First-principles data

Compound, Symmetry, Case, measured, Functional, Cell volume per atom [A^3/atom]
lanthanum diselenide, Immm, -, -, vdW-DF3-opt2, 29.0
Ba5SSe4, Immm, -, -, PET-OMat-S (machine-learned potential), 36.6
AsGa5N2Sb2, R3m, -, -, PET-OMat-S (machine-learned potential), 20.8
AsBiLa3Sb, C2/c, at a pressure of 1.5 GPa, -, PET-MAD-S 1.6 (machine-learned potential), 32.6
CaFO4Ru, C2/m, -, -, PBEsol, 17.0
HfZrSn, P4/nmm, -, -, r²SCAN, 22.7
LiRhSnZr, F-43m, "biaxial ε∥ = -2.25%, (001) plane", -, r²SCAN, 16.4
MgZn2Zr, Fm-3m, -, -, MACE-MPA-0 (machine-learned potential), 17.5
MgCu2GeTe4, I-42m, at 6 GPa, -, optPBE-vdW, 26.7
YZrP2, R-3m, -, -, optB88-vdW, 20.5
AlAsGaIn5Sb6, Cm, -, -, PBEsol, 31.8
BiCuSn, F-43m, -, -, r²SCAN, 24.3
Li5TlO4, P2/m, -, Li5TlO4 (P42/nmc): volume = 10.34 Å³/atom (diffraction), SevenNet-l3i5 (machine-learned potential), 10.1
AlNaSe4Si, I-4, -, -, r2SCAN+D3(BJ)+SOC, 25.5
ordered In0.75Ga0.25Te, Cmcm, -, -, SevenNet-0 (machine-learned potential), 32.8
BeS2Zn, P-4m2, -, -, r²SCAN, 16.9